{"compound": "cubic perovskite PTO", "method": "MS2", "cell volume per atom [Å3/atom]": 12.2, "experimental value": "PbTiO3 (P4mm): volume 12.63 Å³/atom (diffraction)"}
{"compound": "MgCdSSe", "space_group": "Pmm2", "system": "-3% biaxial strain in the (001) plane", "method": "DFT-r2SCAN", "calculated band-gap energy [eV]": 2.18}
{"compound": "ordered W0.5Mo0.5S1.5Te0.5", "space_group": "P3m1", "method": "PBE+D3(BJ)", "unit-cell parameter a [Å]": 3.230, "c [Å]": 12.52, "mass density [g/cm³]": 7.392, "mean NN distance [Å]": 2.461, "shortest center-to-vertex distance in the Mo coordination polyhedron [Å]": 2.397, "longest center-to-vertex distance in the Mo coordination polyhedron [Å]": 2.702}
{"compound": "ZrNb4C2N3", "space_group": "R-3m", "method": "DFT-PBEsol", "near-Fermi-level density of states (DOS, window half-width ≈ 0.2 eV) [states/eV per atom]": 0.421}
{"compound": "hexagonal yttrium oxysulphide", "space_group": "P-3m1", "system": "ε_biax = +1% in the (11-20) plane", "method": "DFT-PBE", "unit-cell parameter a [Å]": 3.826, "c [Å]": 6.685, "mass density [g/cm³]": 4.782, "mean NN distance [Å]": 2.396, "shortest center-to-vertex distance in the S coordination polyhedron [Å]": 2.894, "longest center-to-vertex distance in the S coordination polyhedron [Å]": 2.917, "experimental value": "unstrained Y2O2S (hexagonal La2O3 type, P-3m1): a = 3.78, c = 6.563 Å; unstrained Y2O2S (hexagonal, P-3m1): density 4.9 g/cm³"}
{"compound": "Sc2GaN3 (scandium gallium nitride)", "space_group": "P-3m1", "system": "ε_biax = +1% in the (0001) plane", "method": "DFT-PBE", "remark": "without LO-TO splitting", "highest Γ-point phonon frequency [1/cm]": 620}
{"compound": "ordered Ta0.5Nb0.5As0.5P0.5", "space_group": "Imm2", "system": "ε_biax = +2% in the (001) plane", "method": "DFT-PBE", "near-Fermi-level density of states (DOS, window half-width ≈ 0.2 eV) [states/eV per atom]": 0.176, "strain energy Es [meV per atom]": 13.71, "mean in-plane stress (negative in compression) [GPa]": 6.530}
{"compound": "Mn2VSbTe5", "system": "sheet, +2% biaxial strain in its plane", "method": "PET-OMat-S (machine-learned potential)", "strain energy Es [meV per atom]": 4.425, "mean in-plane 2D stress (positive = tensile) [N/m]": 2.170}
{"compound": "In3Al2N4Sb", "space_group": "Cm", "method": "PET-OMAD-S (machine-learned potential)", "heat of formation [eV per atom]": -0.23}
{"compound": "VTi3Si4 (vanadium titanium silicide)", "space_group": "Pm", "method": "PET-MAD-S 1.6 (machine-learned potential)", "cell volume per atom [Å3/atom]": 14.3}
{"compound": "Pt3Fe", "space_group": "P4/mmm", "system": "-0.8% uniaxial strain along [100]", "method": "DFT (LDA)", "net magnetic moment μ [μB per atom]": 0.00, "experimental value": "unstrained Pt3Fe (disordered, Fm-3m): saturation moment per atom 1 μB (disordered by plastic deformation, 24.9 at.% Fe)"}
{"compound": "TiVO4 (titanium vanadium oxide)", "space_group": "I41md", "method": "DFT-HSE06", "net magnetic moment μ [μB per atom]": 0.17}
{"compound": "PtMn", "space_group": "P4/mmm", "system": "+0.5% biaxial strain in the (110) plane", "method": "DFT-PBEsol", "remark": "not the ground state", "near-Fermi-level density of states (DOS, window half-width ≈ 0.2 eV) [states/eV per atom]": 0.615, "mean Fermi velocity ⟨vF⟩ [10⁵ m/s]": 4.849, "electron spin polarization in an energy window around EF [%]": -5.48, "maximum spin magnetic moment on a single atom [μB]": 3.631, "strain energy Es [meV per atom]": 0.495, "mean in-plane stress (negative in compression) [GPa]": 1.294, "experimental value": "unstrained PtMn (P4/mmm): ordered moment 4.3 μB (for Mn, atomically ordered)"}
{"compound": "LaCuAsCl", "space_group": "R3m", "method": "PBEsol0", "calculated band-gap energy [eV]": 3.39}
{"compound": "SnWO5 (tin tungsten oxide)", "space_group": "Pmn21", "method": "MACE-MPA-0 (machine-learned potential)", "remark": "without LO-TO splitting", "highest Γ-point phonon frequency [1/cm]": 857}
{"compound": "ordered MnPS1.5Se1.5", "space_group": "R3", "method": "rev-vdW-DF2", "unit-cell parameter a [Å]": 6.176, "c [Å]": 19.40, "mass density [g/cm³]": 3.925, "mean NN distance [Å]": 2.223, "shortest center-to-vertex distance in the P coordination polyhedron [Å]": 2.057, "longest center-to-vertex distance in the P coordination polyhedron [Å]": 2.223}
{"compound": "antimony(III) telluride (Sb2Te3)", "space_group": "R-3m", "system": "under 4.5 GPa pressure", "method": "PBE+D3(BJ)", "unit-cell parameter a [Å]": 4.161, "c [Å]": 28.98, "mass density [g/cm³]": 7.183, "mean NN distance [Å]": 2.982, "shortest center-to-vertex distance in the Sb coordination polyhedron [Å]": 2.958, "longest center-to-vertex distance in the Sb coordination polyhedron [Å]": 3.081, "experimental value": "Sb2Te3 (R-3m) at ambient pressure: a = 4.268, c = 30.463 Å (powder, XRD Rietveld refinement); Sb2Te3 (tetradymite, R-3m) at ambient pressure: density 6.44 g/cm³"}
{"compound": "PbFCl-type zirconium oxysulfide", "system": "-3% [110] uniaxial strain", "method": "DFT-r2SCAN", "strain energy Es [meV per atom]": 11.08, "uniaxial tensile stress (negative in compression) [GPa]": -8.844}
{"compound": "ZnGeCl6", "space_group": "R-3", "system": "at the lattice parameters of ZnSnCl6", "method": "DFT-PBE", "remark": "without LO-TO splitting", "highest Γ-point phonon frequency [1/cm]": 274}
{"compound": "VNbO4", "space_group": "I-4m2", "system": "+1% biaxial strain in the (001) plane, other dimensions held", "method": "DFT-PBE", "net magnetic moment μ [μB per atom]": 0.31}
{"compound": "geikielite (magnesium metatitanate)", "space_group": "R-3", "system": "ε_biax = -2% in the (0001) plane", "method": "PET-OMAD-S (machine-learned potential)", "strain energy Es [meV per atom]": 10.32, "mean in-plane stress (negative in compression) [GPa]": -8.270}
{"compound": "LuTaO4", "space_group": "P-4m2", "method": "WC", "remark": "doubtful: it includes the strain energy of another functional's geometry", "heat of formation [eV per atom]": -3.13}
{"compound": "ordered Ge0.25Si0.75O2", "space_group": "C2/m", "system": "ε_biax = -0.8% in the (001) plane", "method": "rigid-ion Morse (force field)", "cell volume per atom [Å3/atom]": 8.5}
{"compound": "CaMgH4 (calcium magnesium hydride)", "space_group": "P21/m", "system": "ε_biax = -2.25% in the (010) plane", "method": "HSE06@PBE", "calculated smallest valence-to-conduction band gap at the same k-point [eV]": 4.183}
{"compound": "TiMoVN3 (titanium molybdenum vanadium nitride)", "space_group": "Imm2", "system": "under 6 GPa pressure", "method": "MACE-MPA-0 (machine-learned potential)", "cell volume per atom [Å3/atom]": 9.2}
{"compound": "ZrTaWC3 (zirconium tantalum tungsten carbide)", "space_group": "P-3m1", "system": "P-3m1 ordering, 33% unlike pairs", "method": "DFT-PBEsol", "heat of formation [eV per atom]": -0.54}
{"compound": "SnHfO3 (tin hafnium oxide)", "space_group": "I4/m", "method": "DFT-PBEsol", "heat of formation [eV per atom]": -2.58}
{"compound": "BaCa2PbO (barium calcium lead oxide)", "space_group": "P4/mmm", "system": "(100) biaxial strain, ε∥ = +1%, ε⊥ = 0", "method": "DFT-HSE06", "calculated band-gap energy [eV]": 0.00}
{"compound": "Ga5Al3As8", "space_group": "P3m1", "system": "P3m1 order with 12% unlike pairs", "method": "DFT (LDA)", "remark": "doubtful: it includes the strain energy of another functional's geometry", "E − E(P3m1 order, 25% unlike pairs) [meV per atom]": -0.613}
{"compound": "tantala (Ta2O5)", "space_group": "Cmmm", "system": "ε_biax = -1% in the (100) plane", "method": "optB88-vdW", "cell volume per atom [Å3/atom]": 13.6, "experimental value": "unstrained Ta2O5 (Pmmm): volume 12.73 Å³/atom (diffraction)"}
{"compound": "SnPb9Si6 (tin lead silicide)", "space_group": "P3m1", "method": "PW91", "calculated band-gap energy [eV]": 0.00}
{"compound": "Nb2AlC MAX phase", "space_group": "P63/mmc", "method": "DFT-PBEsol", "bulk modulus K [GPa]": 187, "experimental value": "bulk modulus 208 GPa (powder, synchrotron X-ray diffraction in diamond-anvil cell)"}